Calculated properties

Crystal, Symmetry, System, experiment, Method, Remark, Result
Nowotny–Juza AsLiZn, -, -, "band gap 1.51 eV (300 K, optical absorption edge)", HSE06@PBE, -, theoretical band gap 1.31 eV
BaSrTi2O6, P4mm, "neutral Ti vacancy (site 1 of 2), 30-atom cell", -, PBEsol, -, mean outward shift of the defect site's first shell of neighbours 0.132 Å; largest shift of a host atom 0.292 Å
rhombohedral As2GaIn4P3, No. 160, "(11-20) facet, slab thickness = 4.2 Å", -, MACE-MPA-0 (machine-learned potential), -, surface energy 0.43 J/m2
marcasite FeTe2, -, "(010) facet, slab thickness = 9.2 Å", -, PW91, doubtful, work function 4.59 eV
Ga2AlPAs2, I-4m2, "(100) surface, 4.0 Å film", -, PW91, -, electron affinity 3.78 eV
orthorhombic GeMoSi3W, No. 38, -, -, PET-OMat-S (machine-learned potential), -, lowest optical phonon at the zone centre (negative if imaginary) 151.7 cm⁻¹
monoclinic ordered SnS1.5Se0.5, No. 8, -, -, r2SCAN+D3(BJ), -, lattice constant a 13.65 Å; lattice constant b 3.702 Å; lattice constant c 6.404 Å; density 4.789 g/cm³; mean distance to the nearest neighbour 2.592 Å; β of the conventional cell 117.9 °
tetragonal ordered Hf0.5Zr0.5O2, No. 88, -, -, PBE, -, energy of mixing from HfO2 and ZrO2 in the P42/nmc structure 0.650 meV/atom
trigonal CGe7, No. 156, "neutral Ge monovacancy (site 7 of 7), cell size N_atoms = 32", -, GFN1-xTB (tight binding), -, density of states within about 0.4 eV of the Fermi level 0.250 states/eV per atom
orthorhombic IrSi2Ta, No. 31, "(010) facet, slab thickness = 11.2 Å", -, revPBE, -, density of states within about 0.2 eV of the Fermi level 0.627 states/eV per atom
orthorhombic Pb2Se2SnTe, No. 44, "(100) facet, slab thickness = 6.5 Å", -, PBEsol, -, surface energy 0.50 J/m2
monoclinic Ba2LaO6Sb, No. 12, "(010) facet, slab thickness = 6.1 Å", -, PBEsol, -, ionization potential 4.56 eV
tetragonal As2Cu4P2Ti, No. 123, "neutral As on the Ti site, cell size N_atoms = 36", -, optB88-vdW, -, density of states within about 0.4 eV of the Fermi level 0.510 states/eV per atom
TaVC2, P4/mmm, "(110) surface, 10.8 Å film", -, PBEsol, -, surface energy 1.64 J/m2
trigonal C2Cs2Pd, No. 164, "(11-20) facet, slab thickness = 8.6 Å", -, PBE, -, electron affinity 1.62 eV
hexagonal NbSi2, -, "As substitutional on Si, 16.7% As doping", -, LDA, -, density of states within about 0.4 eV of the Fermi level 0.305 states/eV per atom
trigonal Cd2MgO6Zn3, No. 156, "neutral Cd monovacancy (site 2 of 2), 36 atoms per supercell, pure elements as reference", -, SCAN, doubtful: it includes the strain energy of another functional's geometry, formation energy 5.25 eV
Na3I2Br, P-6m2, -, -, PBE+D3(BJ), -, electron effective mass 0.30 m_e
triclinic GeO8Si2Sn, No. 1, -, -, PBEsol, -, formation energy -2.19 eV/atom
Hf2ZrS2Se4, Cm, "sheet, 2 layers", -, LDA, -, electron affinity 5.35 eV
monoclinic InNbO4, No. 13, "(001) facet, slab thickness = 7.7 Å", -, r2SCAN, -, mean distance to the nearest neighbour 1.930 Å; distance between the film's outermost nuclei 6.844 Å; shortest distance between two atoms 1.807 Å
AuCuSb2, -, "(10-10)-oriented film, ca. 11 Å thick, outermost antimony exchanged for lead", -, LDA, -, work function 3.93 eV
monoclinic ordered PdGe0.5Si0.5, No. 4, "(100) facet, slab thickness = 4.9 Å", -, PBE, doubtful: it includes the strain energy of another functional's geometry, surface energy 0.61 J/m2
triclinic GeSb4SnTe8, No. 1, -, -, PBE, -, lattice constant a 6.147 Å; lattice constant b 7.553 Å; lattice constant c 11.99 Å